CdBr$_2$, 2D sheet, +2% in-plane uniaxial strain perpendicular to the shortest lattice vector, other dimensions fixed / DFT-PBEsol / E$_{vac}$ − E$_{CBM}$ 3.9 eV
Sr2LiAgP2 (space group Pmm2) / PET-MAD-S 1.6 (machine-learned potential) / frequency of the lowest Γ-point optical mode (negative values denote imaginary frequencies) 50.51 cm⁻¹
CoMnV$_6$ (space group Cmmm, No. 65) / BEEF-vdW / DOS near E$_F$ (about ±0.4 eV) 0.930 states/eV per atom
Cu$_3$WTi$_4$ (space group P4/mmm, No. 123), under biaxial strain of -4.5% in the (100) plane, other dimensions fixed / DFT-PBEsol / calculated band gap E$_g$ 0.0 eV
BiCrO$_3$ (space group Pm-3m, No. 221) / DFT-r2SCAN (remark: not the ground state) / calculated band gap E$_g$ 0.0 eV [experimental value: BiCrO3 (monoclinic distorted perovskite, C2/c): band gap = 1.4 eV (powder, soft X-ray emission and absorption)]
Si-II / OFR2 (remark: doubtful) / optical extinction coefficient at a wavelength of 589 nm 4.643
Cu2SiS2Te (space group Imm2) / evGW@r²SCAN / calculated band gap E$_g$ 1.3 eV
UNa$_2$F$_8$ (space group I4/mmm, No. 139) / DFT-HSE06 / calculated minimum direct band gap 4.882 eV / direction-averaged hole mass m$_h$ (harmonic mean) 4.230 m0